{"compound": "Ti3Ni3In2Ga", "space_group": "Amm2", "method": "GGA-PBEsol", "volume per atom [Å³ per atom]": 15}
{"compound": "Co3Ni", "space_group": "Pm-3m", "method": "HSE", "magnetic moment per atom [Bohr magnetons per atom]": 1.5}
{"compound": "Rb2HfCl6", "space_group": "R-3", "method": "SG4", "calculated Eg^dir [eV]": 4.086}
{"compound": "LiZnPS4", "space_group": "I-4", "method": "PBEsol on HSE06 bands + spin-orbit coupling", "μh (300 K, directional average) [cm²/Vs]": 19.10, "basal-plane μp at 300 K [cm²/Vs]": 19.89, "mobility of holes in the c direction at 300 K [cm²/Vs]": 17.53}
{"compound": "Ta2MnFeRu4", "space_group": "I4/mmm", "method": "r²SCAN+rVV10", "magnetic moment per atom [Bohr magnetons per atom]": 1.1}
{"compound": "Zr2As", "space_group": "I4/mmm", "method": "DFT-LDA", "volume per atom [Å³ per atom]": 19}
{"compound": "MgHg2Te3", "space_group": "Imm2", "system": "under 4 GPa", "method": "OFR2", "calculated Eg [eV]": 0.7}
{"compound": "Hf2IrCu", "space_group": "Fm-3m", "system": "fixed Hf2FeCu cell", "method": "HSE", "remark": "without LO-TO splitting", "maximum zone-center phonon frequency (no LO-TO splitting) [1/cm]": 155}
{"compound": "YCuPdIn", "space_group": "F-43m", "system": "fixed YPtPdIn cell", "method": "r²SCAN", "average DOS within approximately ±0.2 eV of the Fermi level [states/eV per atom]": 0.553, "mean Fermi velocity ⟨vF⟩ [10⁵ m/s]": 5.911, "Drude plasma energy ħω_p averaged over directions [eV]": 5.336, "mean ρ0 × λ over crystal directions [10⁻¹⁶ Ω m²]": 11.26}
{"compound": "Pd7In", "space_group": "I4/mmm", "method": "GGA-PBEsol", "formation enthalpy [eV per atom]": -0.2}
{"compound": "zinc-blende PbS", "method": "PET-OMAD-S (machine-learned potential)", "volume per atom [Å³ per atom]": 35, "observed": "PbS (Fm-3m): volume = 25.86 Å³/atom (120 K, diffraction)"}
{"compound": "In5As4Sb", "space_group": "I-4m2", "method": "PET-MAD-S 1.6 (machine-learned potential)", "formation enthalpy [eV per atom]": -0.3}